{"compound": "ordered Sn0.5Si0.5O2", "space_group": "Cmmm", "system": "(010) plane strained biaxially by -1.5%", "method": "GGA-PBEsol", "remark": "without LO-TO splitting", "highest optical phonon frequency at Γ [cm^-1]": 864}
{"compound": "La2Sc2Si3", "space_group": "P-6m2", "system": "1.5 GPa", "method": "r²SCAN", "volume [Å³/atom]": 28}
{"compound": "Na2MgMn3O8", "space_group": "R-3m", "method": "PET-OMat-S (machine-learned potential)", "volume [Å³/atom]": 11}
{"compound": "In3PSb2", "space_group": "Imm2", "system": "under uniaxial strain of -1.5% in the [100] direction", "method": "GGA-PBEsol", "energy relative to the unstrained structure [meV atom⁻¹]": 1.457, "axial stress under uniaxial loading (tensile positive) [GPa]": -0.994}
{"compound": "ordered PdGe0.25Si0.75", "space_group": "Pm", "method": "r²SCAN", "D(E) averaged from about 0.2 eV below to about 0.2 eV above EF [states/eV per atom]": 0.222}
{"compound": "Co2NiMn", "space_group": "I4/mmm", "method": "rSCAN", "D(E) averaged from about 0.2 eV below to about 0.2 eV above EF [states/eV per atom]": 0.786, "Fermi-surface average of vF [10⁵ m/s]": 2.816, "spin polarization near the Fermi level [%]": -63.80, "highest spin magnetic moment among all atomic sites [μ_B]": 3.617}
{"compound": "TaNb2BiO10", "space_group": "Amm2", "method": "PET-OMat-S+D3(BJ) (machine-learned potential)", "volume [Å³/atom]": 18}
{"compound": "CsCeO2", "space_group": "P4/mmm", "system": "uniaxial [001] strain of +2%, laterally clamped", "method": "GGA-PBE", "remark": "doubtful", "D(E) averaged from about 0.2 eV below to about 0.2 eV above EF [states/eV per atom]": 0.873, "spin polarization near the Fermi level [%]": 82.70}
{"compound": "Sc3Al2N5", "space_group": "C2/m", "system": "-4.5% biaxial strain in the (100) plane", "method": "GGA-PBEsol", "longest Al bond length in the first coordination shell [Å]": 2.200, "relative change in the (100) interplanar spacing [%]": 2.717}
{"compound": "Mg2TiO4 (magnesium orthotitanate)", "space_group": "Fd-3m", "system": "in the Mg2SiO4 lattice", "method": "MS2", "average electron effective mass [m0]": 2.04}
{"compound": "Bi3Te2Se", "space_group": "P3m1", "system": "(0001) plane strained biaxially by -1.6%", "method": "PBE+D3(BJ)", "theoretical band-gap energy [eV]": 0.2}
{"compound": "Al2O3 (alumina)", "space_group": "R-3", "system": "biaxially strained by +1.6% in the (0001) plane, cell otherwise fixed", "observed": "unstrained Al2O3 (α, R-3c): band gap 8.8 eV (300 K)", "method": "PBE0@PBE", "theoretical band-gap energy [eV]": 7.9}
{"compound": "GeBi3SbS7", "space_group": "P3m1", "method": "rVV10", "remark": "without LO-TO splitting", "highest optical phonon frequency at Γ [cm^-1]": 259}
{"compound": "Sc12MnCoTe4", "space_group": "P-62m", "method": "LAK", "D(E) averaged from about 0.4 eV below to about 0.4 eV above EF [states/eV per atom]": 0.888}
{"compound": "NiCoB2", "space_group": "P2_1/m", "system": "under uniaxial strain of -0.5% in the [100] direction", "method": "GGA-PBEsol", "D(E) averaged from about 0.2 eV below to about 0.2 eV above EF [states/eV per atom]": 0.488, "energy relative to the unstrained structure [meV atom⁻¹]": 0.213, "axial stress under uniaxial loading (tensile positive) [GPa]": -1.933}
{"compound": "hexagonal graphite (carbon)", "system": "(0001) plane strained biaxially by -0.5%", "observed": "unstrained C (hexagonal graphite, P63/mmc): highest zone-centre phonon 1588 cm⁻¹ (infrared spectroscopy)", "method": "GFN1-xTB (tight binding)", "remark": "without LO-TO splitting", "highest optical phonon frequency at Γ [cm^-1]": 1537}
{"compound": "B4SbAs2P", "space_group": "P-42m", "method": "GGA-PBE", "remark": "doubtful", "average electron effective mass [m0]": 0.31}
{"compound": "Ni3AgIn2", "space_group": "I4mm", "method": "GGA-PBEsol", "D(E) averaged from about 0.2 eV below to about 0.2 eV above EF [states/eV per atom]": 0.638}
{"compound": "BaHfNi4Al6", "space_group": "P6/mmm", "system": "-2.4% biaxial strain in the (0001) plane", "method": "GGA-PBE", "D(E) averaged from about 0.4 eV below to about 0.4 eV above EF [states/eV per atom]": 0.549}
{"compound": "MgZnO2", "space_group": "P3m1", "method": "GGA-PBEsol", "a-axis lattice constant [Å]": 3.263, "lattice constant c [Å]": 15.44, "mass density [g/cc]": 4.258, "mean nearest-neighbour (NN) spacing [Å]": 1.973, "min. O–1NN distance [Å]": 1.962, "longest O bond length in the first coordination shell [Å]": 1.993}
{"compound": "ZnSnAl4O8", "space_group": "C2/m", "method": "GGA-PBEsol", "average electron effective mass [m0]": 0.60}
{"compound": "Cs2IrCl6 (cesium hexachloroiridate(IV))", "space_group": "Fm-3m", "method": "GGA-PBEsol", "total magnetic moment per atom [μB per atom]": 0.1}
{"compound": "Ag2BiSn", "space_group": "P-6m2", "method": "GGA-PBE", "D(E) averaged from about 0.2 eV below to about 0.2 eV above EF [states/eV per atom]": 0.389, "Fermi-surface average of vF [10⁵ m/s]": 10.26}
{"compound": "VHfCN", "space_group": "P4/mmm", "method": "MACE-MPA-0 (machine-learned potential)", "elastic stiffness constant C44 [GPa]": 132.6, "Poisson's ratio (Hill)": 0.228, "isotropic aggregate VP [km s⁻¹]": 6.842, "vt (polycrystal) [km s⁻¹]": 4.061, "elastic Debye temperature θD [K]": 606.3}